Crystal & Space group & System & Functional & Mean atomic volume [A^3/atom] & measured \\
\hline
Hf₂NbTiO₈ & P-42m & biaxially strained by -0.75% in the (001) plane & SevenNet-0 (machine-learned potential) & 11 & - \\
RbBSe₃ & P2₁/c & - & DFT-r2SCAN & 28 & volume 26.77 Å³/atom (diffraction) \\